First-principles data

Within PET-MAD-S 1.6 (machine-learned potential), Zr5Cd [P4/mmm] (remark: without LO-TO splitting) is found to have an ω_max(Γ) of 155 cm^-1.
Within GGA-PBEsol, SrMgIn4Pd2 [Immm] (remark: without LO-TO splitting) is found to have an ω_max(Γ) of 329 cm^-1.
Within HSE, delafossite PdCoO2 [R-3m] (remark: without LO-TO splitting) is found to have an ω_max(Γ) of 754 cm^-1. Measurements on it find a highest zone-centre phonon of 730 cm⁻¹ (delafossite, single crystal).
Within PET-OMat-S (machine-learned potential), Sn2InNi3 [P6/mmm] (+3% biaxial strain in the (0001) plane, other dimensions held) (remark: without LO-TO splitting) is found to have an ω_max(Γ) of 225 cm^-1.
Within GGA-PBEsol, HfBaTe3 [R-3c] (remark: without LO-TO splitting) is found to have an ω_max(Γ) of 183 cm^-1.
Al5ScN6 [P-4m2] (+0.8% biaxial strain in the (110) plane) was studied in GGA-PBEsol (remark: without LO-TO splitting), where its ω_max(Γ) equals 825 cm^-1.
Within HSE, Heusler FeCo2Si (-3.6% uniaxial strain along [001]) (remark: without LO-TO splitting) is found to have an ω_max(Γ) of 343 cm^-1.
Within r²SCAN, AlIn3P4 [I-42m] (on the lattice of In3AlAs4) (remark: without LO-TO splitting) is found to have an ω_max(Γ) of 354 cm^-1.
Zn2AgMg [P4/mmm] (on the lattice of MgPdZn2) was studied in r²SCAN (remark: without LO-TO splitting), where its ω_max(Γ) equals 296 cm^-1.
Ba3NiO4 [R-3c] was studied in HSE (remark: without LO-TO splitting), where its ω_max(Γ) equals 592 cm^-1.
Pd2PtHf [P4/mmm] was studied in PET-OMAD-S (machine-learned potential) (remark: without LO-TO splitting), where its ω_max(Γ) equals 189 cm^-1.
Within r²SCAN, Al3N2P [P3m1] (+1.5% shear strain between [0001] and [11-20]) (remark: without LO-TO splitting) is found to have an ω_max(Γ) of 785 cm^-1.
Within DFT-LDA, SnIn2STe2 [P3m1] (remark: without LO-TO splitting) is found to have an ω_max(Γ) of 163 cm^-1.
Within GGA-PBEsol, AlBiF6 [R-3] (remark: without LO-TO splitting) is found to have an ω_max(Γ) of 589 cm^-1.
Within GGA-PBEsol, GeSi2C2Sn [P3m1] (remark: without LO-TO splitting) is found to have an ω_max(Γ) of 754 cm^-1.
Within r²SCAN, IrCo3GeSi3 [R3] (remark: without LO-TO splitting) is found to have an ω_max(Γ) of 406 cm^-1.
SnFe2Ge [Fm-3m] (on the lattice of Fe2AlGe) was studied in r²SCAN (remark: without LO-TO splitting), where its ω_max(Γ) equals 303 cm^-1.
Al8Y3Ba [P3m1] was studied in GGA-PBEsol (remark: without LO-TO splitting), where its ω_max(Γ) equals 354 cm^-1.
Within MACE-MPA-0 (machine-learned potential), In2Pt3Mg [P-3m1] (remark: without LO-TO splitting) is found to have an ω_max(Γ) of 235 cm^-1.
Sn5S2Se2Te [R3m] was studied in r²SCAN (remark: without LO-TO splitting), where its ω_max(Γ) equals 219 cm^-1.
Within r²SCAN, SnCuHf [P63mc] (-2% uniaxial strain along [1-100]) (remark: without LO-TO splitting) is found to have an ω_max(Γ) of 219 cm^-1.
Within GGA-PBEsol, AlCuTe2 [I-42d] (at 1.5 GPa) (remark: without LO-TO splitting) is found to have an ω_max(Γ) of 326 cm^-1.
AlGeO3 [P-31m] was studied in PET-MAD-S 1.6 (machine-learned potential) (remark: without LO-TO splitting), where its ω_max(Γ) equals 791 cm^-1.
Within PET-OMat-S (machine-learned potential), Hg4Se3Te [R3m] (remark: without LO-TO splitting) is found to have an ω_max(Γ) of 159 cm^-1.
CuSrO2 [P4/mmm] (on the lattice of CaCuO2) was studied in r²SCAN (remark: without LO-TO splitting), where its ω_max(Γ) equals 581 cm^-1. In experiments on unstrained CuSrO2 (Cmcm), the highest zone-centre phonon is 580 cm⁻¹ (single crystal, polarized far-infrared reflectivity fit).
Zn2STe [P3m1] was studied in HSE (remark: without LO-TO splitting), where its ω_max(Γ) equals 325 cm^-1.
Within PET-MAD-S 1.6 (machine-learned potential), K3HF2 [P-3m1] (remark: without LO-TO splitting) is found to have an ω_max(Γ) of 778 cm^-1.
SnBaO3 [R-3] was studied in r2SCAN+D3(BJ)-ATM (remark: without LO-TO splitting), where its ω_max(Γ) equals 614 cm^-1. Measurements on SnBaO3 (cubic perovskite, Pm-3m) find a highest zone-centre phonon of 723 cm⁻¹ (single crystal, LO3 mode, flux-grown, far-IR spectroscopy).
Within SevenNet-l3i5 (machine-learned potential), In4AlSb4As [Imm2] (remark: without LO-TO splitting) is found to have an ω_max(Γ) of 281 cm^-1.
Within GGA-PBEsol, YLa3B4S12 [Pm] (remark: without LO-TO splitting) is found to have an ω_max(Γ) of 956 cm^-1.
Sn4NiCo [R-3m] was studied in GGA-PBEsol (remark: without LO-TO splitting), where its ω_max(Γ) equals 202 cm^-1.
Cd2Be2STe3 [P-4m2] was studied in MACE-MPA-0 (machine-learned potential) (remark: without LO-TO splitting), where its ω_max(Γ) equals 458 cm^-1.